Ti3Pt4 (I4/mmm), -0.8% uniaxial strain along [100]; HSEsol; density of states within about 0.2 eV of the Fermi level 0.495 states/eV per atom; energy relative to the unstrained cell 0.350 meV/atom; uniaxial stress, positive in tension -0.865 GPa
rhombohedral ordered InSe0.75S0.25 (R3m), uniaxially strained by +0.5% along [11-20]; HSE06+D3(BJ); calculated smallest direct gap 1.212 eV; energy relative to the unstrained cell 0.135 meV/atom; uniaxial stress, positive in tension 0.313 GPa
monoclinic Zn2Mg2TeS3 (Cm); HSE06 hybrid DFT; volume 23.5 Å³/atom
tetragonal Al4RhLaSi2 (P4/mmm), keeping the SrRhAl4Si2 lattice; HSE06 hybrid DFT; density of states within about 0.2 eV of the Fermi level 0.221 states/eV per atom
MnGa2In6 (P-62m); HSE12; net magnetic moment 0.46 μB/atom
orthorhombic In5ZrMg2 (C222); r2SCAN meta-GGA; density 6.343 g/cm³; mean distance to the nearest neighbour 3.021 Å; lattice constant a 6.181 Å; lattice constant b 9.739 Å; lattice constant c 6.210 Å; mean distance from Zr to its 12 nearest neighbours 3.199 Å
tetragonal La2AsS (P4/mmm); r2SCAN meta-GGA; volume 27.6 Å³/atom
tetragonal Zr2Hf2O (P4/mmm); r2SCAN meta-GGA; resistivity times mean free path, ρλ (along c) 11.07 10⁻¹⁶ Ω m²
hexagonal Ni2Lu2Te (P-6m2); WC; density of states within about 0.2 eV of the Fermi level 1.131 states/eV per atom
SrPtGe3 (I4mm); HSE06 hybrid DFT (remark: doubtful: it includes the strain energy of another functional's geometry); formation energy -0.66 eV/atom
tetragonal AlCuMg2Se4 (I-42m), +3% (100) biaxial strain; DFT (PBEsol); calculated band gap 1.27 eV
orthorhombic ordered TiGe0.5Si0.5 (Pmma); DFT (PBEsol); volume 16.9 Å³/atom
rhombohedral GaZn3La4 (R-3m); r2SCAN meta-GGA; volume 26.5 Å³/atom
cubic Nb3Te (Pm-3n); LAK; density of states within about 0.2 eV of the Fermi level 0.522 states/eV per atom
hexagonal Ta3ZnB8 (P6/mmm); PET-OMat-S (machine-learned potential) (remark: without LO-TO splitting); highest zone-center phonon frequency 844 cm-1
cubic SnAlPd (F-43m); optB88-vdW; volume 20.2 Å³/atom
ZrPdAuSn (F-43m), on the lattice of ZrPdCuSn; PET-MAD-S 1.6 (machine-learned potential); lowest optical phonon at the zone centre (negative if imaginary) 93.70 cm⁻¹
rhombohedral Co4As3PSeS3 (R3); DFT (PBEsol); transverse speed of sound in a polycrystal 4.254 km/s; elastic Debye temperature 581.5 K
Au2TeS (Cmc21); PET-OMAD-S (machine-learned potential) (remark: without LO-TO splitting); highest zone-center phonon frequency 275 cm-1
cubic Co3HfB (Pm-3m); AM05 (remark: without LO-TO splitting); highest zone-center phonon frequency 722 cm-1
triclinic InTlSr2BrCl5 (P1); r2SCAN meta-GGA; mean distance from Cl to its 4 nearest neighbours 3.068 Å
MgZn5CdO7 (Cm); r2SCAN meta-GGA; volume 12.3 Å³/atom
trigonal HgMn5S2Te4 (P3m1); DFT (PBEsol) (remark: not the ground state); formation energy -0.03 eV/atom
tetragonal Zn4O3S (I-42m), at p = 8 GPa; optB88-vdW; volume 13.2 Å³/atom
MgTiN2 (I41/amd); HSE06 hybrid DFT (remark: without LO-TO splitting); highest zone-center phonon frequency 614 cm-1
ScAg5 (P4/mmm); DFT-LDA; density of states within about 0.2 eV of the Fermi level 0.408 states/eV per atom
orthorhombic PbCsBr3, +2.4% [100] uniaxial strain, lateral dimensions fixed; HSE06 hybrid DFT; calculated smallest direct gap 3.874 eV
D03 GaFe3; DFT (PBEsol) (remark: doubtful); density 8.663 g/cm³; mean distance to the nearest neighbour 2.454 Å; lattice constant a 5.666 Å; mean distance from the Fe site to its 8 nearest neighbours 2.454 Å; vs observed: a = 5.812 Å
Sn2CdO2Cl2 (C2/m); DD-RSH-CAM; calculated band gap 3.55 eV
rhombohedral AlGa3InSb5 (R3m), +1% (0001) biaxial strain; optB88-vdW; calculated band gap 0.00 eV
Mg2SeTe (P4/mmm); DFT (PBEsol) (remark: doubtful); mean electronic relative permittivity 7.780; long-wavelength refractive index (mean over directions) 2.789
tetragonal ScBaSb (P4/nmm); DFT (PBEsol); elastic constant C33 21.01 GPa; elastic constant C44 7.26 GPa; Drude plasma energy (mean over directions) 1.779 eV; Drude plasma energy (in the basal plane) 1.879 eV; resistivity times mean free path, ρλ (mean over directions) 28.20 10⁻¹⁶ Ω m²; resistivity times mean free path, ρλ (in the basal plane) 26.84 10⁻¹⁶ Ω m²